DFT results

Crystal; Space group; Case; Method; Theoretical energy gap [eV]; lab value
rhombohedral strontium plumbate; R-3c; on the lattice of SrTiO3; HSE06; 2.64; unstrained SrPbO3 (Pnma): band gap = 1.76 eV (optical)